Simulation summary

[PBEsol] Mo2PtNi in Pmmm: polycrystalline Poisson's ratio ν (Hill average) = 0.317, polycrystalline longitudinal sound velocity = 5.732 km/s, polycrystalline transverse sound velocity = 2.970 km/s, ΘD (elastic) = 411.7 K
[PBEsol] half-Heusler NiTiGe in F4̄3m: polycrystalline Poisson's ratio ν (Hill average) = 0.263, polycrystalline longitudinal sound velocity = 6.443 km/s, polycrystalline transverse sound velocity = 3.656 km/s, ΘD (elastic) = 495.6 K
[PBEsol] orthorhombic AgIrCu₂ in Pmmm: polycrystalline Poisson's ratio ν (Hill average) = 0.357, polycrystalline longitudinal sound velocity = 4.407 km/s, polycrystalline transverse sound velocity = 2.078 km/s, ΘD (elastic) = 292.6 K
[HISS] cubic Cu₄PdCa in F4̄3m: polycrystalline Poisson's ratio ν (Hill average) = 0.316, polycrystalline longitudinal sound velocity = 4.430 km/s, polycrystalline transverse sound velocity = 2.299 km/s, ΘD (elastic) = 310.6 K
[PBEsol] orthorhombic SnRhCoMn in Pmmm: polycrystalline Poisson's ratio ν (Hill average) = 0.328, polycrystalline longitudinal sound velocity = 5.311 km/s, polycrystalline transverse sound velocity = 2.688 km/s, ΘD (elastic) = 371.6 K
[vdW-DF] TaAgCu4 in F-43m: polycrystalline Poisson's ratio ν (Hill average) = 0.289, polycrystalline longitudinal sound velocity = 4.674 km/s, polycrystalline transverse sound velocity = 2.547 km/s, ΘD (elastic) = 349.4 K
[PBEsol] tetragonal CuMo₂Ti₂ in I4/mmm: polycrystalline Poisson's ratio ν (Hill average) = 0.316, polycrystalline longitudinal sound velocity = 6.005 km/s, polycrystalline transverse sound velocity = 3.114 km/s, ΘD (elastic) = 422.6 K
[PBEsol+D3(BJ)-ATM] KTaF6 in Fm-3m: polycrystalline Poisson's ratio ν (Hill average) = 0.351
[r²SCAN] tetragonal SnY₂La in P4mm: polycrystalline Poisson's ratio ν (Hill average) = 0.273, polycrystalline longitudinal sound velocity = 3.795 km/s, polycrystalline transverse sound velocity = 2.122 km/s, ΘD (elastic) = 224.1 K
[PBEsol] Mo6PtCu in Pm-3: polycrystalline Poisson's ratio ν (Hill average) = 0.320, polycrystalline longitudinal sound velocity = 6.014 km/s, polycrystalline transverse sound velocity = 3.098 km/s, ΘD (elastic) = 420.6 K
[r²SCAN] half-Heusler BiPtLu in F4̄3m: polycrystalline Poisson's ratio ν (Hill average) = 0.309, polycrystalline longitudinal sound velocity = 3.526 km/s, polycrystalline transverse sound velocity = 1.854 km/s, ΘD (elastic) = 213.2 K; vs lab value: Debye temperature 190 K (cubic half-Heusler, calorimetric, specific heat)
[PBEsol] monoclinic ordered Ta₀.₅Nb₀.₅W in C2/m: polycrystalline Poisson's ratio ν (Hill average) = 0.351, polycrystalline longitudinal sound velocity = 4.786 km/s, polycrystalline transverse sound velocity = 2.291 km/s, ΘD (elastic) = 301.6 K
[PBEsol] cubic VAlCa₂O₆ in Fm3̄m: polycrystalline Poisson's ratio ν (Hill average) = 0.253, polycrystalline longitudinal sound velocity = 9.171 km/s, polycrystalline transverse sound velocity = 5.277 km/s, ΘD (elastic) = 801.7 K
[PBEsol] cubic Hf₈CN in Fm3̄m: polycrystalline Poisson's ratio ν (Hill average) = 0.273, polycrystalline longitudinal sound velocity = 4.425 km/s, polycrystalline transverse sound velocity = 2.473 km/s, ΘD (elastic) = 312.5 K
[PBEsol] tetragonal ZnRhMg₄ in P4/mmm: polycrystalline Poisson's ratio ν (Hill average) = 0.229, polycrystalline longitudinal sound velocity = 5.203 km/s, polycrystalline transverse sound velocity = 3.085 km/s, ΘD (elastic) = 390.4 K
[PBEsol] cubic Zr₃As in Pm3̄n: polycrystalline Poisson's ratio ν (Hill average) = 0.348, polycrystalline longitudinal sound velocity = 4.752 km/s, polycrystalline transverse sound velocity = 2.296 km/s, ΘD (elastic) = 285.1 K
[HSE06] cubic Ir₇Ta in Fm3̄m: polycrystalline Poisson's ratio ν (Hill average) = 0.226, polycrystalline longitudinal sound velocity = 5.677 km/s, polycrystalline transverse sound velocity = 3.377 km/s, ΘD (elastic) = 458.3 K
[AM05] cubic Cs₂RbAs in Fm3̄m: polycrystalline Poisson's ratio ν (Hill average) = 0.356
[PBEsol] monoclinic ordered WSi₀.₅Ge₀.₅ in P2/m: polycrystalline Poisson's ratio ν (Hill average) = 0.355, polycrystalline longitudinal sound velocity = 4.847 km/s, polycrystalline transverse sound velocity = 2.295 km/s, ΘD (elastic) = 312.9 K
[PBEsol] orthorhombic ordered MnAl₀.₅In₁.₅ in Fmmm: polycrystalline Poisson's ratio ν (Hill average) = 0.236, polycrystalline longitudinal sound velocity = 4.774 km/s, polycrystalline transverse sound velocity = 2.807 km/s, ΘD (elastic) = 345.9 K
[PBEsol] orthorhombic AgMg₂Eu in Cmcm: polycrystalline Poisson's ratio ν (Hill average) = 0.273, polycrystalline longitudinal sound velocity = 3.652 km/s, polycrystalline transverse sound velocity = 2.041 km/s, ΘD (elastic) = 233.0 K
[PBEsol] cubic KPN₂ in Fd3̄m: polycrystalline Poisson's ratio ν (Hill average) = 0.251, polycrystalline longitudinal sound velocity = 9.987 km/s, polycrystalline transverse sound velocity = 5.761 km/s, ΘD (elastic) = 812.8 K
[LDA] cubic Ru₃LuB in Pm3̄m: polycrystalline Poisson's ratio ν (Hill average) = 0.305, polycrystalline longitudinal sound velocity = 5.655 km/s, polycrystalline transverse sound velocity = 2.994 km/s, ΘD (elastic) = 415.4 K
[r²SCAN] L12 LaPb3 in Pm-3m: polycrystalline Poisson's ratio ν (Hill average) = 0.305, polycrystalline longitudinal sound velocity = 2.836 km/s, polycrystalline transverse sound velocity = 1.502 km/s, ΘD (elastic) = 160.4 K